Simulation summary

| Crystal | Space group | System | Theory | Computed direct band gap [eV] | experimental value |
|---|---|---|---|---|---|
| CSi<sub>3</sub> | P3 | - | HSE06@PBE | 1.457 | - |
| BiIn<sub>2</sub>GaO<sub>6</sub> (bismuth indium gallium oxide) | R3 | - | r2SCANh | 3.462 | - |
| Li2TaNbO6 | R3 | - | PBE | 4.114 | - |
| β-Li<sub>3</sub>PO<sub>4</sub> | - | -1.5% equibiaxial strain in (100) | HSE06@PBE | 7.958 | unstrained Li3PO4 (γ, Pnma): band gap = 8.0 eV (single crystal) |
| ZnSe (zinc selenide) | P6<sub>3</sub>mc | with the lattice vectors of ZnS | r2SCAN | 2.667 | unstrained ZnSe (wurtzite, P63mc): band gap = 2.8 eV |
| β-Si<sub>3</sub>N<sub>4</sub> | P6<sub>3</sub>/m | under 10 GPa | HSE06@PBE | 6.177 | Si3N4 (cubic spinel, Fd-3m) at ambient pressure: band gap = 4.8 eV (powder, soft X-ray absorption and emission spectroscopy) |
| 8H-ZnS | P63mc | - | mBJ | 3.753 | band gap = 3.83 eV (8H) |
| AlBNP | P3m1 | -3% equibiaxial strain in (0001) | PBE | 1.282 | - |